cubic W<sub>3</sub>Nb intermetallic (Pm-3m); PET-OMAD-S (machine-learned potential); mean atomic volume: 16 Å³ per atom
LaPt5 (P6/mmm), -1.6% uniaxial strain along [1-100]; optB88-vdW; mean atomic volume: 19 Å³ per atom [experiment: unstrained LaPt5 (P6/mmm): volume 18.42 Å³/atom (diffraction)]